Simulation summary

Formula  Space group  Theory  Remark  ω_max(Γ) [1/cm]  expt.
zirconium(IV) sulfide  P63mc  r2SCAN+rVV10  without LO-TO splitting  352  ZrS2 (1T trigonal (phase I), P-3m1): highest zone-centre phonon = 332.7 cm⁻¹ (powder, Raman scattering)